Simulation summary

antifluorite dimagnesium germanide (Fm-3m, #225); HSE06; calculated E_gap 0.53 eV; vs measured: band gap = 0.57 eV (0 K, indirect)
PbHfO3 (P4mm); HSE06@PBE; calculated E_gap 3.25 eV; vs measured: PbHfO3 (perovskite, Pbam): band gap = 3.4 eV (optical measurement)
GaTe, sheet; GLLB-SC; calculated E_gap 2.41 eV
BiInSeTe2, sheet; PBEsol+D3; calculated E_gap 0.60 eV